## GaInSSe (#8), substitutional Sb impurity at the S site (Sb_S), 1/9 substitution
PBE+D3(BJ) results
remark: doubtful
substitution energy: 2.14 eV

## Zn2CdSSe2 (#8), (010)-oriented surface, film 4.1 angstroms in thickness
MACE-MPA-0 (machine-learned potential) results
surface energy per unit area: 0.23 J/m²

## Zn3SiGe2N6 (#12), neutral Zn vacancy (V_Zn) (site 2 of 2), 36-atom host supercell
HSE06 results
remark: doubtful: a missing or small moment may come from starting with too little spin, or none
net spin magnetization integrated over the cell: 0.000 μ_B
maximum local spin moment: 0.000 μ_B

## Na2H6SeSO10 (#1)
r2SCAN+D4 results
atomic volume: 10.9 Å³ per atom

## ZnSn5O6 (#25)
SevenNet-0+D3(BJ) (machine-learned potential) results
K0: 26 GPa

## rhombohedral antimony (#166), (0001)-oriented surface, film 14.7 angstroms in thickness
LDA results
remark: doubtful: the k-mesh, or the interpolation on it, may be too coarse
DOS within ~0.2 eV of EF: 0.121 states/eV per atom

## indium monotelluride (InTe) (#12), (010)-oriented surface, film 8.9 angstroms in thickness
PBE results
calculated band gap Eg: 0.55 eV
observed: bulk InTe (I4/mcm): band gap = 0.22 eV (polycrystal, optical absorption)

## phenacite-type germanium nitride, (0001)-oriented surface, film 7.7 angstroms in thickness
PBEsol results
average nearest-neighbor distance: 1.796 Å
vertical distance between the film's topmost and bottommost nuclei: 6.843 Å
minimum atomic pair distance r_min: 1.725 Å